Computed values

GGA-PBEsol gives Cd₂GeSe₄ [I4̄2m] a computed minimum direct band gap of 1.284 eV. M08-HX gives ScInTe3 [Cmc21] (-4.5% uniaxial strain along [100]) a computed minimum direct band gap of 3.592 eV. HSE predicts that YbCl₂ [Pnnm] (remark: 4f levels left out) has a computed minimum direct band gap of 6.922 eV, a G_VRH of 13.80 GPa, a VRH Young's modulus of 34.75 GPa, a Poisson's ratio (Hill) of 0.259, a speed of sound (longitudinal, polycrystalline) of 2.945 km/s and a speed of sound (shear waves, polycrystal) of 1.678 km/s. HSE06+D3 predicts that C₂H₄FNS [P1̄] (pressurized to 3 GPa) (remark: doubtful: the k-points may have missed a band edge, or a crossing of bands) has a computed minimum direct band gap of 4.132 eV. HSE predicts that Hf2RuPdP2 [I-42d] has a computed minimum direct band gap of 1.435 eV. rVV10 predicts that C₅H₃ClN₂O₂ [P1] (pressurized to 8 GPa) has a computed minimum direct band gap of 2.185 eV. HSE predicts that HfZrSi2C4 [P3m1] (+3% biaxial strain in the (0001) plane) has a computed minimum direct band gap of 1.779 eV and a median energy of optical transitions of 5.176 eV. HSE gives LaInO3 [Pm-3m] a computed minimum direct band gap of 4.538 eV and a median energy of optical transitions of 8.423 eV. HSE gives Lu₆O₆SeS₂ [P3̄1m] a computed minimum direct band gap of 3.864 eV. HSE gives AgMnPO₅ [P1̄] a computed minimum direct band gap of 1.133 eV and a largest atomic spin magnetic moment of 2.830 Bohr magnetons. HSE gives BeCd₃TeSe₃ [R3m] a computed minimum direct band gap of 1.870 eV and a direction-averaged hole mass mh (harmonic mean) of 0.379 mₑ. r²SCAN gives Ba₂AlGaSn₂H₂ [P3m1] (+0.75% uniaxial deformation along [0001]) a computed minimum direct band gap of 0.718 eV. mBEEF gives Pb₂SSe [I4₁/amd] a computed minimum direct band gap of 0.793 eV. In the lab, PbS0.5Se0.5 (alloy, Fm-3m) shows a band gap of 0.33 eV (300 K). HSE predicts that CaTiGe₂O₇ [C2] (+0.5% (001) biaxial strain) has a computed minimum direct band gap of 4.997 eV, a strain-induced change in total energy of 0.354 meV atom⁻¹ and a mean biaxial stress (tension positive) of 0.975 GPa. r2SCAN0 gives Au₂AlBSe₄ [I4̄] a computed minimum direct band gap of 2.269 eV. r²SCAN predicts that Be₂Si₂P₃Sb [C2] has a computed minimum direct band gap of 1.116 eV. HSE06+D3 predicts that C₆F₄I₂ [P2₁/c] (pressurized to 1 GPa) has a computed minimum direct band gap of 4.022 eV. GGA-PBEsol gives Sc₃InN₄ [Pm3̄m] (+2% (001) biaxial strain, out-of-plane dimension fixed) a computed minimum direct band gap of 0.612 eV. HSE predicts that KO [Cmce] (-1.5% uniaxial deformation along [100]) has a computed minimum direct band gap of 4.129 eV, a direction-averaged hole mass mh (harmonic mean) of 3.974 mₑ, a strain-induced change in total energy of 0.884 meV atom⁻¹ and a uniaxial stress σ (positive in tension) of -0.816 GPa. evGW0@r2SCAN gives In₄AsSb₃ [I4̄2m] (fixed Ga₄AsSb₃ cell) a computed minimum direct band gap of 1.265 eV. PBE0 predicts that WMoS₂Se₂ [P6̄m2] has a computed minimum direct band gap of 1.668 eV. Experimentally, WMoS2Se2 (alloy, P63/mmc) has an optical gap of 1.74 eV (nanostructure, UV-Vis absorbance). r²SCAN predicts that InAl₃P₃As [Pmm2] has a computed minimum direct band gap of 1.869 eV. HSE predicts that KNaBeGeCl6 [R3] (+2% biaxial strain in the (0001) plane, other dimensions held) has a computed minimum direct band gap of 5.347 eV, a strain-induced change in total energy of 1.682 meV atom⁻¹ and a mean biaxial stress (tension positive) of 0.523 GPa. HSE06+D3 predicts that WSSe [P3m1] (-0.75% (0001) biaxial strain) has a computed minimum direct band gap of 1.332 eV, a direction-averaged hole mass mh (harmonic mean) of 0.653 mₑ, a strain-induced change in total energy of 2.055 meV atom⁻¹ and a mean biaxial stress (tension positive) of -2.196 GPa. In experiments on WSSe (alloy, P63/mmc), the optical gap is 1.77 eV (1 layer, micro-photoluminescence peak). r2SCAN+D3(BJ) predicts that La₂SnI₂ [R3̄m] has a computed minimum direct band gap of 0.605 eV. GW (G₀W₀@HSE06) gives SrTi3O7 [P21/m] (-2% uniaxial strain along [100]) a computed minimum direct band gap of 5.074 eV. r2SCAN+D3(BJ) predicts that C4H5BrN2O [P-1] (-1% biaxial strain in the (001) plane) has a computed minimum direct band gap of 4.165 eV. GW (G₀W₀@PBE) gives Ba₂LaTaO₆ [R3̄] (+1.5% uniaxial deformation along [11̄00]) a computed minimum direct band gap of 5.084 eV. HSE gives NaO₂Cl [C2/c] a computed minimum direct band gap of 4.348 eV. DD-RSH-CAM predicts that ZnO [F4̄3m] (+3.38% shear deformation between [110] and [001]) (remark: doubtful: differences from other cells or methods may come from unequal k-meshes, smearings or other settings) has a computed minimum direct band gap of 3.153 eV and a median energy of optical transitions of 10.24 eV. Measurements on unstrained ZnO (zinc blende, F-43m) find a band gap of 3.27 eV. MVS predicts that Te₂I [C2/m] (+2.25% shear deformation between [001] and [010]) has a computed minimum direct band gap of 1.425 eV. r2SCAN0 predicts that PbV₂O₆ [P3̄1m] has a computed minimum direct band gap of 2.745 eV. In experiments on PbV2O6 (Pnma), the band gap is 2.6 eV.